Crystal & Space group & Case & Method & Remark & Result & observed \\
\hline
LuGaO3 & R3c & - & PBE & - & average ε_∞ 4.496; n_∞ (orientational average) 2.120; optical anisotropy Δn (n_e − n_o) -0.039 & - \\
In2GaSb3 & P3m1 & under +2% of biaxial strain in the (0001) plane ({111} on the underlying cubic axes) & LDA & doubtful & D(E) averaged from about 0.4 eV below to about 0.4 eV above E_F 0.070 states/eV per atom & - \\
NbWS2Te2 & P-6m2 & Fe-for-W substitution (FeW), 1 in 4 & rev-vdW-DF2 & - & energy of substitution 0.3 eV & - \\
Ga3Te2Se & Cm & sheet, 1 layer & PBE+D3(BJ) & - & theoretical band gap 1.6 eV & Ga3Te2Se (alloy, C2/m): band gap = 1.78 eV (nanostructure, room-temperature photoluminescence) \\